Simulation summary

According to optB86b-vdW, Co3Zn2O8 [P63mc, #186] has a largest on-site spin moment of 0.605 μ_B.
According to r²SCAN, the (0001) surface of GdCl3 [P63/m] (8.1 Å film) has a largest on-site spin moment of 6.760 μ_B.
According to LDA, FePS3 [C2/m] has a largest on-site spin moment of 2.962 μ_B. As measured, FePS3 (C2/m) has an ordered moment of 4.52 μB (monoclinic layered, single crystal, for Fe, 2 K, single-crystal neutron diffraction).
According to PBEsol, Ba on the Rb site in RbMo3Te3 [P63/m, #176] (1/4 substitution) has a largest on-site spin moment of 0.071 μ_B.
According to LDA, N on the O site (site 3 of 3) in Ta2O5 [Cmmm, #65] (10% N-doped) (remark: doubtful) has a largest on-site spin moment of 0.233 μ_B.
According to HSE06@PBE, F on the O site (site 5 of 5) in Al2GeSiO7 [Cm, #8] (3.57% F-doped) (remark: doubtful: differences from other cells or methods may come from unequal k-meshes, smearings or other settings) has a largest on-site spin moment of 0.244 μ_B.
At the SCAN level, a free-standing 2D crystal of ReAg2Cl6 [R-3, #148] (2 monolayers) shows a largest on-site spin moment of 2.382 μ_B.
According to PBEsol, LaGdPt2Bi2 [P-4m2, #115] has a largest on-site spin moment of 7.097 μ_B.
At the LDA level, a sheet of TiCrCl6 [R3] (1 layer) shows a largest on-site spin moment of 2.857 μ_B.
According to LDA, KMnS2 (001) [C2/c, #15] (9.7 Å thick) has a largest on-site spin moment of 2.791 μ_B.
At the PBE level, the neutral In vacancy (site 1 of 2) in InAl2N3 [Cm, #8] (36 atoms per supercell) (remark: doubtful) shows a largest on-site spin moment of 0.449 μ_B.
At the PBE level, F on the O site (site 1 of 6) in MgI2O6 [P21, #4] (8.33% F-doped) (remark: doubtful) shows a largest on-site spin moment of 0.368 μ_B.
According to PBEsol, MnZnS2 (11-20) [P3m1, #156] (7.7 Å thick) (remark: not the ground state) has a largest on-site spin moment of 4.175 μ_B.
According to r²SCAN, a sheet of WVSe4 has a largest on-site spin moment of 0.889 μ_B.
At the rSCAN level, the (001) surface of VCr2O6 [P42/mnm] (4.3 Å film) shows a largest on-site spin moment of 2.252 μ_B.
According to PBEsol, the neutral O vacancy (next to 3 Al and 1 Mg) in MgCuAl4O8 [F-43m, #216] (28 atoms per supercell) has a largest on-site spin moment of 0.171 μ_B.
According to r²SCAN, FeNiHf2O6 [R3, #146] has a largest on-site spin moment of 3.711 μ_B.
According to PBE, the (110) surface of β-Mn2V2O7 [C2/m] (5.1 Å film) has a largest on-site spin moment of 3.904 μ_B.
At the PBEsol level, Se on the Br site in Cs3Rb3Cl3IBr2 [Cmm2, #35] (1/6 substitution) (remark: doubtful) shows a largest on-site spin moment of 0.678 μ_B.
According to PBE, CuAlSnO4 [Imma, #74] has a largest on-site spin moment of 0.115 μ_B.
At the PBEsol level, CePd2Ga2 (100) [P4/nmm, #129] (8.4 Å thick) shows a largest on-site spin moment of 0.706 μ_B.
At the PBE+D3(BJ) level, a free-standing 2D crystal of MnBi2Se2Te2 [R3m, #160] (2 monolayers) shows a largest on-site spin moment of 4.208 μ_B.
At the LDA+U level, MnCrAl2O4Cl4 [Fmm2, #42] shows a largest on-site spin moment of 3.927 μ_B.
At the r²SCAN level, LaBi2FeO6 [R3, #146] shows a largest on-site spin moment of 3.871 μ_B.
At the RPBE level, MgMnRh4O8 [F-43m] shows a largest on-site spin moment of 3.824 μ_B.
According to r²SCAN, a (110)-oriented slab of LiAg (roughly 11 Å in thickness, outermost Li sites occupied by Gd) has a largest on-site spin moment of 7.412 μ_B.
At the PBEsol level, a neutral native P interstitial in GaAlP2 [P-4m2, #115] (32 atoms per supercell) shows a largest on-site spin moment of 0.127 μ_B.
At the r2SCAN0 level, CoNi2Cl5Br [Cm, #8] shows a largest on-site spin moment of 2.707 μ_B.
According to vdW-DF-cx, H2CrO2 [Cmc21, #36] (remark: not the ground state) has a largest on-site spin moment of 3.630 μ_B.
At the HSE06 level, CrF3 [R-3c, #167] shows a largest on-site spin moment of 2.887 μ_B. As measured, CrF3 (R-3c) has an ordered moment of 3 μB (rhombohedral VF3 type, for Cr, neutron diffraction).
According to vdW-DF, NiBr2 [R-3m, #166] has a largest on-site spin moment of 1.380 μ_B. Experiment gives it an ordered moment of 2 μB (for Ni).
At the PBEsol level, Sb on the Ge site (site 1 of 2) in Ge3Si3N8 [C2, #5] (1/6 substitution) shows a largest on-site spin moment of 0.159 μ_B.